Computed values

## Nb2Se5 [P2/m, #10], at 2 GPa
revTPSS results
remark: doubtful: it includes the strain energy of another functional's geometry
H − H(I4/mmm): -281.3 meV per atom

## In5Te3S2 [I4/mmm, #139], -4.5% uniaxial strain along [100]
PBE+D4 results
electronic DOS in a window of about ±0.2 eV centered on the Fermi energy: 0.385 states/eV per atom

## anatase-type ZrO2 [I41/amd], -1.5% uniaxial strain along [001]
LDA results
mean atomic volume: 13.8 Å³/atom
measured: unstrained ZrO2 (P21/c): volume 11.72 Å³/atom (diffraction)

## IrMgSr2O6 [Fm-3m, #225]
PET-OMat-S (machine-learned potential) results
mean atomic volume: 12.7 Å³/atom

## AlGa3As4 [Cm, #8], Cm order with 46% unlike pairs
PET-OMat-S (machine-learned potential) results
formation enthalpy: -0.36 eV per atom

## Sn7Fe3VDy4 [Pmm2, #25]
GGA-PBE results
mean atomic volume: 22.7 Å³/atom

## Mg2H2GeO5 [Imm2]
GGA-PBEsol results
unit cell dimension a: 8.718 Å
lattice constant b: 10.95 Å
cell length c: 5.160 Å
ρ: 2.741 g cm⁻³
mean NN distance: 1.523 Å
shortest Ge–neighbor distance in the first coordination shell: 1.743 Å

## Ni3Pt2PdSi6 [P4mm, #99]
r²SCAN results
remark: doubtful: it includes the strain energy of another functional's geometry
formation enthalpy: -0.43 eV per atom

## VTaSi2 [Cmmm]
PET-MAD-S 1.6 (machine-learned potential) results
lowest optical phonon frequency at Γ (imaginary shown as negative): -75.12 cm^-1

## ZnHgCd2Se4 [Cm, #8], +2% biaxial strain in the (001) plane, other dimensions held
GGA-PBE results
mean NN distance: 2.618 Å
shortest Hg–neighbor distance in the first coordination shell: 2.744 Å
distance from Hg to its farthest first-shell neighbor: 2.752 Å

## hafnium germanate [C2/m, #12], on the lattice of HfTiO4
PBE0 results
theoretical Eg^dir: 6.196 eV

## PtFeSr [Imma, #74], +1.2% uniaxial strain along [100]
GGA-PBE results
net magnetization: 0.91 μB per atom

## hafnium titanate [I-4m2, #119], +2% uniaxial strain along [001]
GGA-PBEsol results
theoretical Eg^dir: 2.538 eV

## Co3FeB2 [Fmm2, #42]
GGA-PBE results
ρ: 7.996 g cm⁻³
mean NN distance: 2.128 Å
unit cell dimension a: 4.221 Å
lattice constant b: 7.135 Å
cell length c: 7.013 Å
average of the 15 shortest interatomic distances from the Co site: 2.471 Å

## CdO, sheet, -1.2% biaxial strain in its plane
HSE06 results
ionization potential: 4.70 eV

## fluorite-type Al2Cu [Fm-3m], started as Fm-3m
SCAN results
electronic DOS in a window of about ±0.2 eV centered on the Fermi energy: 0.269 states/eV per atom
average vF: 11.86 10⁵ m/s